cubic K2Ge2O3 [I2_13, No. 199] by r2SCAN → volume 18 Å³/atom
Bi2O3 [Pccn] by HSE06 → volume 19 Å³/atom; vs measured: volume = 17.62 Å³/atom (293 K, diffraction)
tetragonal ordered Ga0.5Al0.5N [I-42d, No. 122], wavelength: 193, thickness: 2000, diameter: 80, bias: 5, gap: HSE06, bands: semilocal by HSE06, with r2SCAN's spin-orbit correction → calculated band gap in the photodiode 4.23 eV
tetragonal AlBN2 [P-4m2, No. 115] by HSE06 → volume 8 Å³/atom
trigonal MgBaO2 [P3_121, No. 152] by r2SCAN → density 4.74 g/cm³, energy above competing phases 55 meV/atom, cohesive energy 5.17 eV/atom
tetragonal Ca4SbBr5 [I4_1/amd, No. 141] by HSE06 → calculated least direct gap 2.75 eV
monoclinic Cu4Tl3KO4 [Cm, No. 8], temperature: 300, bands: hse06, carriers: holes, doping: 19 by perturbation theory (r2SCAN+U) → electronic permittivity, as AMSET was given it 6.3
orthorhombic Ni2CoSi6 [Cmcm, No. 63], (101) surface plane, non-spin-polarized by PBEsol → surface energy 1.6 J/m2
orthorhombic HgTl2Se2 [Cmc2_1, No. 36] by HSE06 → calculated least direct gap 1.39 eV
CaRhIn2 [Cmcm] by r2SCAN → shear modulus 24 GPa, Young's modulus 66 GPa
ZnAu2O4 [I41/amd] by r2SCAN → volume 14 Å³/atom
orthorhombic Mn8GeSbTe4 [Cmmm, No. 65] by r2SCAN → volume 26 Å³/atom
orthorhombic AgCuLi4Sb2 [Pmma, No. 51] by r2SCAN+rVV10 → volume 19 Å³/atom
hexagonal Y6Ca2SbSe7 [P6_3/mmc, No. 194] by r2SCAN → width of the hyperbolic range of photon energy 0.00 eV, chroma C* 4, lightness L* 50, redness a* 3, yellowness b* 2, least plasma energy over polarisations 1.92 eV
tetragonal TaGaZn2N4 [I-4, No. 82], (100) surface plane by r2SCAN → surface energy 2.4 J/m2
cubic Zr4N3H [Pm-3m, No. 221] by r2SCAN → bulk modulus 231 GPa